PBEsol on HSE06 bands with spin–orbit coupling predicts that zinc-blende ZnSe (F4̄3m) (1 GPa) has an isotropic average of the electron mobility at T = 300 K of 817.8 cm²/(V s) and a hole mobility at 300 K averaged over x, y and z of 83.01 cm²/(V s). Experiment gives ZnSe (F-43m) a hole mobility of 28 cm²/(V s) (300 K, undoped). Experiment gives ZnSe (F-43m) at ambient pressure an electron mobility of 600 cm²/(V s) (295 K).

PBEsol on HSE06 bands with spin–orbit coupling predicts that wurtzite zinc oxide has an isotropic average of the electron mobility at T = 300 K of 316.3 cm²/(V s), a mobility of electrons within the basal plane at T = 300 K of 340.7 cm²/(V s), an electron mobility along the c axis at 300 K of 267.5 cm²/(V s), a mean electron mobility in the plane of strain at 300 K of 340.7 cm²/(V s) and a mobility of electrons along the normal to the strained plane at T = 300 K of 267.5 cm²/(V s). As measured, ZnO (P63mc) has an electron mobility of 200 cm²/(V s) (adamantine, 300 K, Hall mobility), an electron mobility of 150 cm²/(V s) (in the basal plane) and an electron mobility of 170 cm²/(V s) (wurtzite, single crystal, along c, 300 K, Hall mobility).

PBEsol on HSE06 bands with spin–orbit coupling predicts that wurtzite aluminum nitride (+2% equibiaxial strain in (0001)) has an isotropic average of the electron mobility at T = 300 K of 698.1 cm²/(V s), a mean electron mobility in the plane of strain at 300 K of 840.9 cm²/(V s), a mobility of electrons along the normal to the strained plane at T = 300 K of 412.4 cm²/(V s), a hole mobility at 300 K averaged over x, y and z of 82.01 cm²/(V s), a μp (∥ strained plane, avg., 300 K) of 40.43 cm²/(V s) and a hole drift mobility perpendicular to the plane of strain (T = 300 K) of 165.2 cm²/(V s). Experimentally, unstrained AlN (P63mc) has an electron mobility of 426 cm²/(V s). Experimentally, unstrained AlN (wurtzite, P63mc) has a hole mobility of 14 cm²/(V s) (300 K, intrinsic).

PBEsol on HSE06 bands with spin–orbit coupling predicts that trigonal AlN₂Y (P3m1) (-1% equibiaxial strain in (0001)) has an isotropic average of the electron mobility at T = 300 K of 364.7 cm²/(V s), a mean electron mobility in the plane of strain at 300 K of 398.9 cm²/(V s), a mobility of electrons along the normal to the strained plane at T = 300 K of 296.1 cm²/(V s), a hole mobility at 300 K averaged over x, y and z of 14.19 cm²/(V s), a μp (∥ strained plane, avg., 300 K) of 16.80 cm²/(V s) and a hole drift mobility perpendicular to the plane of strain (T = 300 K) of 8.969 cm²/(V s).